Computed values

IrAl (No. 221), at the lattice parameters of CoAl | PBE | mean NN distance 2.469 Å | mean distance between the iridium site and the 8 closest atoms 2.469 Å
KScTi2O6 (P4/mmm) | MACE-MPA-0+D3(BJ) (machine-learned potential) | Hill-averaged shear modulus G_H 69.60 GPa | VRH Young's modulus 185.9 GPa | single-crystal elastic constant C11 310.3 GPa | single-crystal elastic constant C12 124.5 GPa | single-crystal elastic constant C13 103.0 GPa | single-crystal elastic constant C33 421.3 GPa
Cs₂PbGeI₆ (No. 225), biaxial ε_∥ = +3%, (001) plane | vdW-DF-cx | electron band mass 0.13 m_0
CaGaGeH (No. 156) | PBE | minimum optical phonon frequency ω_min at the Γ point (imaginary modes negative) 133.4 cm^-1
wurtzite ZnSe (P63mc) | LDA | atomic volume 22 A^3/atom [measured: volume = 22.39 Å³/atom (diffraction)]
epsilon-ZrH₂ (No. 139) | r²SCAN | atomic volume 9 A^3/atom [measured: volume = 9.13 Å³/atom (diffraction)]
InGa₃Al₂N₆ (No. 8), +2% [100] uniaxial strain | MACE-MPA-0 (machine-learned potential) | atomic volume 12 A^3/atom
Na6VWO8 (P2) | PBEsol | atomic volume 12 A^3/atom
HfZrSi₂O₈ (No. 6) | PBE | mass density 5.679 g/cm³ | mean NN distance 1.747 Å | length of lattice vector a 5.432 Å | cell parameter along the b axis 3.628 Å | unit-cell parameter c 6.885 Å | conventional-cell β 102.1 deg
HfMoSi (Pnma), +3% biaxial strain in the (001) plane | SevenNet-l3i5 (machine-learned potential) | total energy per atom referenced to zero strain 18.32 meV per atom | mean biaxial stress (tension positive) 5.471 GPa
MgO, ε_biax = +2.4% in the (001) plane, all other strains zero | GLLB-SC | directionally averaged hole effective mass (harmonic mean) 1.098 m_0
Ti2NbTa2Si5 (R3m) | PET-OMAD-S (machine-learned potential) | B_0 140 GPa
La₂AuCoSb₄ (No. 115) | PET-OMat-S (machine-learned potential) | minimum optical phonon frequency ω_min at the Γ point (imaginary modes negative) 39.25 cm^-1
TlInTe₅ (No. 5) | PBE+D3(BJ) | atomic volume 34 A^3/atom
HfZrVN₃ (No. 44), biaxial ε_∥ = -2%, (001) plane | PBEsol | length of lattice vector a 3.054 Å | cell parameter along the b axis 4.344 Å | unit-cell parameter c 9.466 Å | mass density 9.591 g/cm³ | mean NN distance 2.152 Å | d_min(N–first shell) 2.136 Å
Ba2ZrTiO6 (P4/mmm), at 16 GPa | PBEsol+D3(BJ) | atomic volume 12 A^3/atom
LiF (No. 221) | SevenNet-0 (machine-learned potential) | energy relative to the rock-salt phase 263.4 meV per atom
CrMoN2 (P3m1), -3% uniaxial strain along [1-100] | PBE | theoretical energy gap 0.0 eV
Al8Se5S3 (Pm) | GLLB-SC | directionally averaged hole effective mass (harmonic mean) 0.566 m_0
dolomite-type BaB₂TiO₆ | RPBE (remark: doubtful: it includes the strain energy of another functional's geometry) | formation enthalpy -2.7 eV/atom
SnSb2P2I2 (R3m) | PBE+D3(BJ) | average DOS within approximately ±0.2 eV of the Fermi level 0.558 states/eV per atom
Nb3Sn (Pm-3m), at 1.5 GPa | LDA | theoretical energy gap 0.0 eV [measured: Nb3Sn (A15, Pm-3n) at ambient pressure: band gap = 0 eV (a metal, no gap)]
EuB₂TiO₆ (No. 148) | PBE+U | atomic volume 12 A^3/atom
InGa3Al2P6 (P3m1) | PBE+D3 | theoretical energy gap 1.2 eV
Nb₃Ga (No. 223), at the lattice parameters of V₃Ga | PBEsol | average DOS within approximately ±0.2 eV of the Fermi level 0.952 states/eV per atom
Li₂PdI₆ (No. 139) | LDA | atomic volume 32 A^3/atom
CPb₃ (No. 6), -3.6% [100] uniaxial strain | PBEsol | average DOS within approximately ±0.4 eV of the Fermi level 0.381 states/eV per atom | total energy per atom referenced to zero strain 2.418 meV per atom | tension-positive uniaxial stress -0.657 GPa
Ti3Ni2Ga6 (Pmmn) | PBE | length of lattice vector a 5.211 Å | cell parameter along the b axis 8.400 Å | unit-cell parameter c 7.462 Å
SiSn (No. 166), biaxial ε_∥ = -1%, (112̄0) plane | PET-OMat-S (machine-learned potential) (remark: without LO-TO splitting) | highest Γ-point phonon frequency 445 cm^-1
Ta₃IrSi₄ (No. 6) | MACE-MPA-0 (machine-learned potential) (remark: doubtful: it relaxed to a cell whose proportions differ from the given one's by over 8%) | Hill-averaged shear modulus G_H 44.84 GPa | VRH Young's modulus 124.3 GPa
Cr₂NBr (No. 156) | PBE (remark: doubtful) | average DOS within approximately ±0.2 eV of the Fermi level 0.991 states/eV per atom | Fermi-surface average of v_F 1.484 10⁵ m/s | electron spin polarization in an energy window around E_F 60.28 % | maximum local spin moment 2.034 μ_B
MgGeO₂ (No. 99) | LAK | directionally averaged hole effective mass (harmonic mean) 1.614 m_0